Computed values

When Ni2Ti4O (Fd-3m) is measured, a = 11.3 Å (E9_3). Within PBE+D3, η-carbide-type Ni<sub>2</sub>Ti<sub>4</sub>O is found to have a lattice constant a of 11.184 Å.

As measured, BaB6 (Pm-3m) has a Young's modulus of 385 GPa (298 K). BaB<sub>6</sub> (Pm-3m) was studied in r²SCANh, where its isotropic shear modulus equals 142 GPa, its isotropic Young's modulus equals 324 GPa, its isotropic Poisson's ratio equals 0.143, its elastic constant C11 equals 403 GPa, its elastic constant C12 equals 25.5 GPa and its elastic constant C13 equals 25.5 GPa.

In the lab, BaMoO4 (I41/a) shows a highest zone-centre phonon of 892 cm⁻¹ (spontaneous Raman). scheelite-type BaMoO4 (I41/a) was studied in GGA-PBE (remark: without LO-TO splitting), where its top optical phonon equals 876 cm-1.

Experimentally, GeS2 (P21/c) has a volume of 25.78 Å³/atom (diffraction). β-GeS2 (P21/c) was studied in LAK, where its volume equals 27.4 Å³/atom.

Experiment gives LaPO4 (P21/c) a band gap of 8.7 eV. Within rVV10, monoclinic LaPO<sub>4</sub> is found to have a theoretical band gap of 4.63 eV.

As measured, BaZn2As2 (Pnma) has a = 10.01, b = 4.246, c = 10.91 Å (diffraction, on the paper's own axes). Within r²SCAN+D3, alpha-BaZn2As2 (Pnma) is found to have a lattice constant a of 9.944 Å, a lattice constant b of 4.219 Å and a lattice constant c of 10.816 Å.

Ga<sub>5</sub>Ba<sub>4</sub>LiSe<sub>12</sub> (P-42<sub>1</sub>c) was studied in DFT-LDA, where its theoretical least direct gap equals 1.88 eV.

Within HSE06+D3, tetragonal CeC<sub>2</sub> (I4/mmm) (remark: in its own antiferromagnetic order) is found to have a net moment of 0.00 μB/atom.

Measurements on La2O2Te (I4/mmm) find a = 4.123, c = 13.096 Å (diffraction). La<sub>2</sub>O<sub>2</sub>Te (I4/mmm) was studied in r²SCAN+rVV10, where its lattice constant a equals 4.116 Å and its lattice constant c equals 13.059 Å.

As measured, Cu4KAsS4 (P21) has a volume of 19.65 Å³/atom (293 K, diffraction). Cu<sub>4</sub>KAsS<sub>4</sub> (P2<sub>1</sub>) was studied in vdW-DF-cx, where its volume equals 18.9 Å³/atom.

Experiment gives NiLa (Cmcm) a = 3.907, b = 10.81, c = 4.396 Å (on the paper's own axes). NiLa (Cmcm) was studied in r²SCAN+D4, where its lattice constant a equals 3.800 Å, its lattice constant b equals 10.959 Å and its lattice constant c equals 4.316 Å.

As measured, KSb5S8 (Pc) has an optical gap of 1.82 eV (crystalline). Within HSEsol, KSb5S8 (Pc) is found to have a theoretical least direct gap of 2.16 eV.

Experimentally, SnZrS3 (Pnma) has a volume of 23.63 Å³/atom (295 K, diffraction). Within vdW-DF2, SnZrS<sub>3</sub> (Pnma) is found to have a volume of 26.8 Å³/atom.

Within HSEsol, Mn<sub>2</sub>BaP<sub>2</sub> (I4/mmm) (remark: in its own antiferromagnetic order) is found to have a net moment of 0.00 μB/atom.

In the lab, CrCl2 (Pnnm) shows a = 5.957, b = 6.621, c = 3.48 Å (diffraction, on the paper's own axes). CrCl<sub>2</sub> (Pnnm) was studied in vdW-DF3-opt2, where its lattice constant a equals 5.829 Å, its lattice constant b equals 6.518 Å and its lattice constant c equals 3.403 Å.

When Ge3N4 (phase not stated) is measured, the formation enthalpy is -0.0933 eV/atom. β-Ge<sub>3</sub>N<sub>4</sub> (P6<sub>3</sub>/m) was studied in revPBE+D3, where its energy of formation equals -0.06 eV/atom.

Experimentally, CuAlSe2 (I-42d) has a volume of 21.54 Å³/atom (diffraction). Within HSE06+D3, chalcopyrite CuAlSe2 (I-42d) is found to have a volume of 21.0 Å³/atom.

In the lab, Tl2SnS3 (C2/m) shows a volume of 27.15 Å³/atom (diffraction). Tl2SnS3 (C2/m) was studied in AM05, where its volume equals 28.0 Å³/atom.

In<sub>2</sub>La<sub>2</sub>BaS<sub>7</sub> (Pbam) was studied in HSE06+D3, where its theoretical least direct gap equals 2.12 eV.

Measurements on Cu2MnIn (Fm-3m) find a volume of 14.80 Å³/atom (diffraction). Cu2MnIn (Fm-3m) was studied in PBE0, where its volume equals 15.3 Å³/atom.

Measurements on V2Ba3O8 (R-3m) find a band gap of 3.57 eV (powder, UV-vis diffuse reflectance). Within GGA-PBE, gurimite (V<sub>2</sub>Ba<sub>3</sub>O<sub>8</sub>) is found to have a theoretical least direct gap of 3.86 eV.

Within r²SCAN+rVV10, zinc blende CuF is found to have a net moment of 0.03 μB/atom.

In experiments on TiN (Fm-3m), the longitudinal speed of sound is 9.4 km/s (Brillouin scattering), the transverse speed of sound is 5.72 km/s (Brillouin scattering) and the Debye temperature is 636 K (B1, calorimetric, computed per mole of metal atoms only, low-temperature specific heat). rock-salt TiN (Fm-3m) was studied in r2SCAN meta-GGA, where its longitudinal speed of sound equals 10.2 km/s, its transverse speed of sound equals 6.11 km/s and its Debye temperature equals 949 K.

Within HSE06 with spin-orbit coupling, rock salt YbSe (Fm-3m) (structure relaxed with r2SCAN+rVV10) is found to have a theoretical least direct gap of 0.51 eV.